Calculations on PbBi₂S₄ [R-3m, #166] with r2SCAN+rVV10+SOC yield a V/N of 26.0 Å^3/atom. Experiment gives PbBi2S4 (Pnma) a volume of 25.19 Å³/atom (diffraction).
Calculations on ReMoSSe3 [P3m1] with HSE06+D3(BJ) yield a softest optical mode frequency at q = 0 (negative if unstable) of 36.47 1/cm.
Calculations on Ni2AgAl3 [Cmmm] with r2SCAN (remark: without LO-TO splitting) yield a highest Γ-point phonon frequency of 350 1/cm.
With HSE06+BSE, we obtain for Cs₂AgScCl₆ [Fm-3m, #225] an EB of the lowest-lying direct exciton of 1.060 eV, a lowest bright exciton energy of 3.924 eV and a 589 nm refractive index with excitonic contributions included of 1.904.
With HSE06, we obtain for CuAl3As2S2 [P-4m2] a calculated electronic band gap of 2.33 eV.
With r2SCAN, we obtain for K₂NbF₄ [I4/mmm, #139] a V/N of 17.3 Å^3/atom.
With SCAN, we obtain for Ru₂B₃ [P6₃/mmc, #194] a DOS near EF (about ±0.2 eV) of 0.172 states/eV per atom.
Calculations on PbO₂ [I4₁/amd, #141] (-3% (100) biaxial strain) with PET-MAD-S 1.6 (machine-learned potential) yield a softest optical mode frequency at q = 0 (negative if unstable) of 92.50 1/cm.
Calculations on InVSe₂ [P-6m2, #187] (+1.5% [0001]/[1-100] shear strain) with HSE06 yield a calculated electronic band gap of 0.00 eV.
Calculations on SiBiSe3 [P-31m] with rVV10 yield a V/N of 28.3 Å^3/atom.
With PBEsol, we obtain for YGaN₂ [R3m, #160] a softest optical mode frequency at q = 0 (negative if unstable) of 12.76 1/cm.
With r2SCAN, we obtain for Ga2Al2As3Sb [Cmm2] a V/N of 24.3 Å^3/atom.
With HSE06, we obtain for BaCu3O4 [Cmmm] (+2% biaxial strain in the (010) plane) (remark: doubtful) a maximum site-projected spin moment of 0.647 Bohr magnetons.
With HSE06+BSE, we obtain for MgCa₂F₆ [P-31m, #162] (+3% axial strain along [0001] at fixed cross-section) an EB of the lowest-lying direct exciton of 1.562 eV, a lowest bright exciton energy of 7.421 eV and a 589 nm refractive index with excitonic contributions included of 1.505.
Calculations on Rb₂YScSe₄ [P2/m, #10] (+2.4% axial strain along [001] at fixed cross-section) with AM05 yield a strain energy of 3.954 meV atom⁻¹ and a longitudinal stress in uniaxial tension (+) or compression (−) of 1.704 GPa.
With PBEsol, we obtain for Cu5Si [P-62m] (-3% uniaxial strain along [11-20], other dimensions held) a DOS near EF (about ±0.2 eV) of 0.295 states/eV per atom, a strain energy of 8.363 meV atom⁻¹ and a longitudinal stress in uniaxial tension (+) or compression (−) of -7.892 GPa.
Calculations on TiWCoPt [Pmmm, #47] with HSE06 yield a V/N of 13.9 Å^3/atom.
With SevenNet-l3i5 (machine-learned potential), we obtain for MgLa₂TlN [P4/mmm, #123] a Hill-averaged shear modulus GH of 28.84 GPa, a Hill-averaged Young's modulus of 76.05 GPa, a c11 of 127.9 GPa, a c12 of 44.37 GPa, a c13 of 48.52 GPa and a c33 of 94.36 GPa.
Calculations on CdScS2 [R-3m] with HSE06 yield a ΔEf of -1.28 eV per atom.
Calculations on In4NP2As [R3m] (at 8 GPa) with HSE06 yield a calculated electronic band gap of 0.00 eV.
With optB88-vdW, we obtain for KAuO₂ [Cmcm, #63] (+1.5% (001) biaxial strain) a calculated electronic band gap of 1.38 eV.
Calculations on BeAg2HfTe3Se [P1] with PBE0 yield a V/N of 28.7 Å^3/atom.
With HSE06, we obtain for wurtzite ZnO [P63mc] (-1% biaxial strain in the (10-10) plane) (remark: without LO-TO splitting) a highest Γ-point phonon frequency of 553 1/cm. Experiment gives ZnO (P63mc) a highest zone-centre phonon of 552 cm⁻¹ (the silent B1 mode, at 10 K, by inelastic neutron scattering, on a single crystal).
Calculations on NbCu [Pmmn, #59] with PBEsol yield a νH of 0.368, a polycrystalline longitudinal sound velocity of 5.247 km/s, a S-wave velocity of the polycrystalline material of 2.396 km/s and a θD^el of 327.5 K.